Calculated properties

compound	symmetry	system	method	Mn²⁺ emission energy [eV]
dolomite CaMg(CO3)2	R-3	ion: Mn2+, site: Ca	a hybrid's calculation of manganese's light (HSE06 ΔSCF on r2SCAN+U's structure, scaled to measurement)	2.174